{"compound": "TiTaSe4", "space_group": "P2/m, monoclinic", "method": "r2SCAN+D4", "cell volume per atom [Å^3/atom]": 22.4}
{"compound": "Ta4N5", "space_group": "I4/m, tetragonal", "method": "DFT-PBEsol", "cell volume per atom [Å^3/atom]": 11.0}
{"compound": "Sc2OsRh", "space_group": "Fm-3m", "method": "DFT (r2SCAN)", "cell volume per atom [Å^3/atom]": 16.4}
{"compound": "C15 LaMg2", "method": "DFT (r2SCAN)", "cell volume per atom [Å^3/atom]": 28.3, "experimental value": "volume = 28.14 Å³/atom (diffraction)"}
{"compound": "ErNi4As2", "space_group": "P4_2/mnm, tetragonal", "method": "DFT (r2SCAN)", "cell volume per atom [Å^3/atom]": 13.7, "experimental value": "volume = 13.98 Å³/atom (diffraction)"}
{"compound": "CuSnIrS4", "space_group": "P4_122, tetragonal", "method": "r2SCAN+rVV10", "cell volume per atom [Å^3/atom]": 18.6}
{"compound": "AuCdSn", "space_group": "F-43m, cubic", "method": "DFT (r2SCAN)", "cell volume per atom [Å^3/atom]": 23.5}
{"compound": "RbAuS2", "space_group": "P4/mbm, tetragonal", "method": "r2SCAN+rVV10", "cell volume per atom [Å^3/atom]": 25.9}
{"compound": "Ti3PtN", "space_group": "R-3c, rhombohedral", "method": "DFT (r2SCAN)", "cell volume per atom [Å^3/atom]": 13.6}
{"compound": "Sr2Ga2TaSbO10", "space_group": "P-1, triclinic", "method": "DFT (r2SCAN)", "cell volume per atom [Å^3/atom]": 13.5}
{"compound": "Ra3TiTa4O15", "space_group": "Pc, monoclinic", "method": "DFT (r2SCAN)", "cell volume per atom [Å^3/atom]": 14.1}
{"compound": "Sr6YMn(BO3)6", "space_group": "P-1, triclinic", "method": "r2SCAN+U", "cell volume per atom [Å^3/atom]": 12.3}
{"compound": "Nb4FeSi", "space_group": "P4/mcc, tetragonal", "method": "DFT (r2SCAN)", "cell volume per atom [Å^3/atom]": 16.2}
{"compound": "Co2RuGa", "space_group": "Fm-3m, cubic", "method": "DFT (r2SCAN)", "cell volume per atom [Å^3/atom]": 12.4}
{"compound": "Sr2OTe", "space_group": "P4/nmm, tetragonal", "method": "r2SCAN+rVV10", "cell volume per atom [Å^3/atom]": 26.8}
{"compound": "chromic fluoride", "space_group": "R-3c, rhombohedral", "method": "r2SCAN+U", "cell volume per atom [Å^3/atom]": 11.7}